DFT results

Task: estimate the GGA-PBEsol result for tetragonal Ti2TaNbN4 (100) [No. 139] (10.8 Å thick).
Answer: work function φ 3.09 eV

Task: estimate the optB86b-vdW result for wurtzite GaN [P63mc].
Answer: calculated largest spacing between adjacent energy levels near the Fermi level 1.945 eV and calculated highest occupied to lowest unoccupied eigenvalue gap 1.945 eV
In the lab, it shows a band gap of 3.4 eV (bulk).

Task: estimate the HSE12 result for Co substituting for Ti in TiO2-II [Pbcn] (6.25% Co) (remark: doubtful).
Answer: calculated largest spacing between adjacent energy levels near the Fermi level 2.129 eV
Measurements on TiO2 (Pbcn) find a band gap of 3.18 eV (powder, nanostructure, valence-loss EELS and UV-VIS diffuse reflectance).

Q: What does PET-MAD-S 1.6 (machine-learned potential) give for a substitutional In impurity at the Ge site in tetragonal ZrCuGe [No. 139] (1 out of 10)?
A: The ΔE_sub is 1.43 eV.

Q: What does HISS give for a substitutional Ta impurity at the W site in cubic WMn2Si [No. 225] (1 out of 8)?
A: The density of electronic states g(E) within roughly 0.4 eV on either side of the Fermi level is 0.432 states/eV per atom.

Q: What does HISS give for a slab cut parallel to the (100) plane of YAuCuSi2 (roughly 10 Å in thickness, outermost Au sites occupied by Cd)?
A: The work function φ is 4.45 eV.

Q: What does HSEsol give for a neutral Sc interstitial in triclinic Sc5GeSe5 [No. 2] (33-atom simulation cell)?
A: The density of electronic states g(E) within roughly 0.4 eV on either side of the Fermi level is 0.284 states/eV per atom.

Task: estimate the TM result for tetragonal WPt12Cu3 [No. 123].
Answer: density of electronic states g(E) within roughly 0.4 eV on either side of the Fermi level 0.829 states/eV per atom

Q: What does r²SCAN give for tetragonal SrIrCoB2 (100) [No. 119] (7.5 Å thick)?
A: The ⟨dNN⟩ is 2.179 angstrom, the extent of the slab's atomic coordinates along the surface normal is 5.887 angstrom and the closest atom–atom distance is 1.950 angstrom.

Task: estimate the r2SCAN+D3(BJ) result for a substitutional Pb impurity at the Bi site in monoclinic BiIn3Se6 [No. 11] (1 out of 4).
Answer: ΔE_sub 0.46 eV

Task: estimate the PET-OMat-S (machine-learned potential) result for a neutral missing Zr atom (next to 5 Ni, 7 V and 4 Zr) in orthorhombic ZrVNi [No. 38] (36-atom supercell, referenced to the pure elements).
Answer: energy of formation 3.14 eV

Q: What does r²SCAN give for hexagonal Na3Ca3Sb2Bi [No. 189]?
A: The hole effective mass mh* harmonically averaged over directions is 0.330 m₀.

Q: What does r²SCAN give for In substituting for Al in Y2Cu4AlGe3 [P-4m2] (1 in 4)?
A: The ΔE_sub is 0.65 eV.

Q: What does HSE give for a neutral missing Sn atom (site 3 of 4) in tetragonal Ba2Ga3Sn5 [No. 115] (30-atom simulation cell)?
A: The density of electronic states g(E) within roughly 0.4 eV on either side of the Fermi level is 0.369 states/eV per atom.

Q: What does HSE give for monoclinic Ca3ScNBiSb [No. 15]?
A: The calculated band gap is 0.37 eV.

Q: What does r²SCAN give for monoclinic La5Ga2 [No. 15]?
A: The a-axis lattice constant is 10.61 angstrom, the lattice constant b is 15.29 angstrom and the unit-cell parameter c is 6.829 angstrom.

Q: What does HSE give for a neutral missing Sn atom in triclinic K2SnSe3 [No. 2] (36-atom supercell, referenced to the pure elements)?
A: The energy of formation is 2.28 eV.

Task: estimate the HSE result for tetragonal Ta5Mo3 (110) [No. 123] (11.4 Å thick).
Answer: calculated band gap 0.00 eV

Task: estimate the PET-OMAD-S (machine-learned potential) result for a neutral Pd vacancy (site 5 of 5) in VPd14Ga [P4/mmm] (32-atom cell, from the pure elements).
Answer: energy of formation 1.48 eV

Task: estimate the r²SCAN result for a neutral missing N atom (next to 6 Mo) in trigonal TiMo3C2N2 [No. 156] (32-atom supercell, referenced to the pure elements).
Answer: energy of formation 2.65 eV

Task: estimate the r2SCAN+SOC result for trigonal MgPb2Se3 (10-10) [No. 164] (7.2 Å thick).
Answer: surface energy 0.38 J/m²

Task: estimate the GGA-PBEsol result for Ge substituting for Bi (site 1 of 3) in Bi3InSe6 [Cm] (1 in 9) (remark: doubtful: the moment doesn't fit the electron count, so bands are partly filled on this k-mesh).
Answer: total spin moment per cell 0.556 μB and largest single-site spin moment (m_max) 0.097 μB

Task: estimate the r2SCAN+rVV10 result for cubic VAl12 (001) [No. 204] (11.3 Å thick) (remark: doubtful: the cells may be in different spin or electronic states, so their differences needn't come from the stated change).
Answer: density of electronic states g(E) within roughly 0.2 eV on either side of the Fermi level 0.450 states/eV per atom

Q: What does r2SCAN+SOC give for a neutral Sn vacancy in Ba2SnBi2 [P4/mbm] (30-atom cell)?
A: The density of electronic states g(E) within roughly 0.4 eV on either side of the Fermi level is 0.422 states/eV per atom.

Task: estimate the GGA-PBEsol result for a neutral Sr-on-Pt antisite in cubic SrCa3Pt [No. 221] (40-atom simulation cell).
Answer: density of electronic states g(E) within roughly 0.4 eV on either side of the Fermi level 0.713 states/eV per atom

Q: What does GGA-PBEsol give for Pt2B [Pnnm]?
A: The average volume per atom is 12.9 A^3/atom.

Q: What does PBEsol+U give for trigonal RbMgCrF6 (11-20) [No. 149] (10.5 Å thick)?
A: The total magnetic moment per atom is 0.33 Bohr magnetons per atom.

Task: estimate the PET-OMat-S (machine-learned potential) result for rhombohedral Au7Ag6 [No. 166] (remark: without LO-TO splitting).
Answer: maximum zone-center phonon frequency (no LO-TO splitting) 201 cm⁻¹

Task: estimate the HSE result for alpha-HGaO2 (010) [No. 62] (5.9 Å thick).
Answer: surface energy 1.02 J/m²

Q: What does DFT-LDA give for the (100) surface of MgCd2O3 [Cmc21] (10.5 Å film) (remark: doubtful: it includes the strain energy of another functional's geometry)?
A: The surface energy is 1.10 J/m².

Q: What does HSE give for Y4Al4O11 [Pm]?
A: The calculated largest spacing between adjacent energy levels near the Fermi level is 2.975 eV and the calculated highest occupied to lowest unoccupied eigenvalue gap is 2.857 eV.

Q: What does optPBE-vdW give for hexagonal ScAgGe (11-20) [No. 187] (6.5 Å thick)?
A: The density of electronic states g(E) within roughly 0.2 eV on either side of the Fermi level is 0.629 states/eV per atom.